According to r²SCAN + spin-orbit coupling, avogadrite (potassium tetrafluoroborate) has a valence spin splitting of 0.00 meV, a valence spin splitting coefficient α of 0.00 eV Å, a conduction spin splitting of 0.00 meV and a conduction spin splitting coefficient α of 0.00 eV Å.

At the r²SCAN+rVV10 level, BaPt₄Sb₆ in C2/c, monoclinic shows a mean Bader basin volume (Ba) of 26.0 Å³, a mean Bader basin volume (Pt) of 25.4 Å³ and a mean Bader basin volume (Sb) of 23.7 Å³.

At the r2SCAN level, scheelite-type ScVO4 in I41/a shows a shear modulus of 52.3 GPa, a Young's modulus of 143 GPa, a Poisson ratio of 0.36, a density of 4.25 g/cm³, a hydrostatic bulk modulus of 171 GPa and a universal anisotropy index of 1.7. Experimentally, ScVO4 (I41/amd) has a density of 3600 kg/m³. Experimentally, ScVO4 (zircon, I41/amd) has a bulk modulus of 178 GPa (300 K, high-pressure powder XRD).

According to r²SCAN+rVV10, La₄Ir₂Se in R-3m, rhombohedral has a formation energy of -1.13 eV per atom.

According to r2SCAN, CaMgNiGe₂ in I-4m2, tetragonal has an interband ε2 (3 eV) of 8.3 and an interband ε2 (5 eV) of 7.4.

At the r²SCAN+rVV10 level, K₂ZnSnSe₄ in I-42m, tetragonal shows an energy above hull of 0.0 meV/atom, a cohesive energy of 3.23 eV/atom, a density of 4.50 g/cm³ and a formation energy with spin-orbit coupling of -1.007 eV/atom.

At the r2SCAN level, ScNb₅C₅ in C2/m, monoclinic shows a colour CIELAB (L*) of 76, a colour CIELAB (a*) of -1, a colour CIELAB (b*) of 4 and a colour CIELAB (C*) of 4.

At the r2SCAN level, Sc10Sb3As3 in P-62m shows a plasma frequency of 2.28 eV, a rms Fermi velocity of 2.68 ×10⁵ m/s, a resistivity times mean free path of 27.9 ×10⁻¹⁶ Ω m², a lowest plasma frequency of 1.90 eV, a highest plasma frequency of 2.90 eV and a resistivity times mean free path along best axis of 18.0 ×10⁻¹⁶ Ω m².

According to r²SCAN+U+rVV10, K₃Na₃VCl₈ in R-3m, rhombohedral has a magnetisation of 0.088 T.

According to r²SCAN+rVV10, MnCr2Te4 in Fd-3m has a site moments (Mn) of 4.28 μB, a site moments (Cr) of 3.27 μB and a site moments (Te) of -0.13 μB.

At the r²SCAN+rVV10 level, YScTe₂ in R3m, rhombohedral shows a field gradient Vzz (Y) of -0.38 ×10²¹ V/m², a field gradient's asymmetry (Y) of 0.00, a field gradient Vzz (Sc) of -0.79 ×10²¹ V/m², a field gradient's asymmetry (Sc) of 0.00, a quadrupole coupling size (Sc) of 4.22 MHz and a highest NQR line (Sc) of 0.904 MHz.

According to r²SCAN+U, MgMnTi₂O₆ in R3, rhombohedral has a bulk modulus of 177 GPa.

According to r2SCAN, dinickel phosphide (Ni₂P) in Fm-3m, cubic has an interband ε2 (0.5 eV) of 37, an interband ε2 (0.75 eV) of 14, an interband ε2 (1 eV) of 8.7, an interband ε2 (1.25 eV) of 8.9, an interband ε2 (1.5 eV) of 9.1 and an interband ε2 (2 eV) of 7.6.

According to r²SCAN+rVV10, Na3LiAt4 in Cmmm has a distance to the next valence band of 0.00 eV.

At the r2SCAN level, Ta₃Ru₄Al in P4/mmm, tetragonal shows a log moment slope with log volume of 1.77 and a hydrostatic bulk modulus of 252 GPa.

According to r2SCAN, PrZn₃P₃ in P6₃/mmc, hexagonal has a density of 5.04 g/cm³.

According to r²SCAN+U, Mg₁₄MnVO₁₆ in Pmmm, orthorhombic has an electron density of states mass of 0.37 m_e, an effective density of conduction states at 300 K of 5.6e+18 per cm³, a distance to the next conduction band of its spin of 1.16 eV, a hole density of states mass of 20 m_e, an effective density of valence states at 300 K of 2.3e+21 per cm³ and a distance to the next valence band of its spin of 0.03 eV.

According to r2SCAN, Th2CuC2 in I4/mmm has a states at the Fermi level of 0.46 per eV per atom.

At the r2SCAN level, W2Si in I4/mcm shows an elastic constant (C11) of 484 GPa, an elastic constant (C12) of 234 GPa, an elastic constant (C13) of 199 GPa, an elastic constant (C33) of 460 GPa, an elastic constant (C44) of 158 GPa and an elastic constant (C66) of 156 GPa.

According to r2SCAN, FeCoGa₂ in P4/mmm, tetragonal has a reflectance (450 nm) of 42 %, a reflectance (550 nm) of 41 %, a reflectance (633 nm) of 50 % and a reflectance (650 nm) of 51 %.

At the r2SCAN level, YCoSi2 in P21/m shows a magnetic moment of 0.15 μB per atom.

At the r²SCAN+U shifted to the HSE06 gap level, LiCuFeO4 in Imma shows a calculated onset above band gap of 0.07 eV, an onset of direct absorption at 10 per μm of 2.93 eV, a direct absorption at 589 nm of 0.00 per μm and an efficiency of an ideal solar cell 0.5 μm thick by direct absorption of 12.2 %.

At the r2SCAN level, KBaBiO₄ in I4mm, tetragonal shows a mean Bader basin volume (K) of 19.1 Å³, a mean Bader basin volume (Ba) of 25.1 Å³, a mean Bader basin volume (Bi) of 12.3 Å³ and a mean Bader basin volume (O) of 15.9 Å³.

According to r²SCAN+U, K2NiF4-type La₂CoO₄ has an electron mass (in the ab plane) of 0.52 m_e and an electron mass (along c) of 0.80 m_e.

At the r²SCAN+rVV10 level, C15H13F in Cc shows a formation energy of -0.08 eV per atom.

According to r2SCAN, Ni6IrZn5 in Immm has an absorption of a small sphere in water (400 to 700 nm) of 19 μm²/μm³ and an absorption of a small sphere in water (700 to 1350 nm) of 3.3 μm²/μm³.

According to r2SCAN, BaSrV₄N₈ in P-31m, trigonal has a nearest neighbours (V–N) of 1.78 Å, a nearest neighbours (Sr–N) of 2.65 Å and a nearest neighbours (Ba–N) of 3.03 Å.

At the r2SCAN level, Sc₃NiZn₈ in R3m, rhombohedral shows a unscreened plasma energy of free electrons of 3.24 eV, a least unscreened plasma energy over polarisations of 3.02 eV, a lowest plasmon of 13.38 eV, a plasmonic quality −ε1/ε2 at 633 nm of 0.41, a sunlight absorbed by an opaque piece of 38 % and a daylight through a 10 nm film of 26 %.

At the r2SCAN level, Pd₃Al₂ in I4/mmm, tetragonal shows a field gradient Vzz (Al) of 0.46 ×10²¹ V/m², a field gradient's asymmetry (Al) of 0.00, a quadrupole coupling size (Al) of 1.62 MHz and a highest NQR line (Al) of 0.485 MHz.

According to r2SCAN, PdPtCu in I4mm, tetragonal (remark: metallic, and in good metals electrons carry most of the heat) has a bulk over shear modulus of 3.45, a longitudinal sound speed of 4.42 km/s, a transverse sound speed of 2.02 km/s, a mean sound speed of 2.28 km/s, a Debye temperature of 282 K and a minimum lattice thermal conductivity of 0.81 W/(m K).

At the HSE06 level, Na4Cd3Se5 in Pnma shows a calculated band gap of 2.02 eV.

According to r2SCAN, cementite (iron carbide) in Pnma, orthorhombic has a plasma frequency of 3.38 eV, a rms Fermi velocity of 2.72 ×10⁵ m/s, a resistivity times mean free path of 14.5 ×10⁻¹⁶ Ω m², a lowest plasma frequency of 3.32 eV, a highest plasma frequency of 3.46 eV and a resistivity times mean free path along best axis of 12.8 ×10⁻¹⁶ Ω m².